First-principles data

Compound  Symmetry  Case  measured  Method  Remark  Formation energy from the elements [eV/atom]
monoclinic NaLiSi₄N₆  Cm  -  -  DFT-LDA  doubtful: it includes the strain energy of another functional's geometry  -1.46
monoclinic molybdenum rhenium sulfide MoReS₄  Cm  2D slab, layer count 1  -  DFT-LDA  doubtful: it includes the strain energy of another functional's geometry  -0.75
orthorhombic iron tetraboride  Pnnm  -  -  DFT-LDA  doubtful: it includes the strain energy of another functional's geometry  -0.27
TiWAlSn3  Cc  -  -  GGA-PBEsol  -  -0.06
D023 ZrAl3  I4/mmm  -  formation enthalpy -206.4 kJ/mol (D023 tetragonal (tI16), 298 K, solution calorimetry in liquid Al)  SevenNet-l3i5 (machine-learned potential)  -  -0.50
tetragonal LiI₃O₈  P-4  -  -  r²SCAN  -  -0.59
molybdenum tungsten telluride Mo₃WTe₈  -  2D slab  -  GGA-PBE  doubtful  -0.23
low cristobalite (silicon(IV) oxide)  -  -  formation enthalpy -908.3 kJ/mol (298 K)  GGA-PBEsol  doubtful: it includes the strain energy of another functional's geometry  -2.77
orthorhombic hafnium zirconate  Pmmn  -  -  SevenNet-l3i5 (machine-learned potential)  -  -3.40
monoclinic Bi₄SeS₅  Pm  -  -  PBE+D3(BJ)  -  -0.47
β-MgCl2  P-3m1  sheet, 1 layer  -  r2SCAN+rVV10  doubtful: it includes the strain energy of another functional's geometry  -2.17
alpha-trisilicon tetranitride  -  -  formation enthalpy -828.9 kJ/mol (α)  r²SCAN  doubtful: it includes the strain energy of another functional's geometry  -1.32